Simulation summary

LuF3 (space group P-3m1) by PBEsol → cell volume per atom 13.8 Å^3/atom
In₂Ga₂AlP₂As₃ (space group Cm) by LDA → cell volume per atom 23.2 Å^3/atom
gamma-tellurium dioxide by PET-OMat-S (machine-learned potential) → cell volume per atom 17.0 Å^3/atom [observed: volume = 15.23 Å³/atom (diffraction)]
β-Sn3N4 (space group P63/m) by PBEsol → cell volume per atom 16.6 Å^3/atom
strontium iodide (space group Pnma) by MACE-MPA-0 (machine-learned potential) → cell volume per atom 45.0 Å^3/atom [observed: volume = 42.38 Å³/atom (diffraction)]
BeGeAs₂ (space group R3m) by LDA → cell volume per atom 19.4 Å^3/atom
TiTaC₂ (space group P4/mmm) by PBEsol → cell volume per atom 10.5 Å^3/atom
yttrium chromite (space group Pnma) by PBE (remark: not the ground state) → cell volume per atom 11.2 Å^3/atom